Formula & Symmetry & System & Method & Computed band gap [eV] & measured \\
\hline
TaNbMo2 & Cmm2 & (010) surface, 9.2 Å film & BEEF-vdW & 0.00 & - \\
C1 Hf2 Si1 & #194 & - & hybrid DFT (HSE06) & 0.00 & - \\
CuP$_{2}$ (copper diphosphide) & #14 & (001) surface plane, film thickness 3.4 Å & DFT (r2SCAN) & 0.00 & bulk CuP2 (P21/c): band gap = 1.51 eV (optical absorption edge at room temperature) \\
Au3 Cu1 In1 & #14 & (110) surface plane, film thickness 8.7 Å & hybrid DFT (HSE06) & 0.00 & - \\
Ba2 Br2 C1 N2 & #12 & (010) surface plane, film thickness 6.9 Å & DFT (PBEsol) & 2.95 & - \\
HfGeO$_{4}$ (hafnium germanate) & #141 & - & hybrid DFT (HSE06) & 6.29 & - \\
Sb2 Se4 Te1 & #12 & - & HSE06+D3(BJ) & 0.92 & - \\
Ga1 N5 Sc4 & #71 & (010) surface plane, film thickness 6.7 Å & hybrid DFT (HSE06) & 1.68 & - \\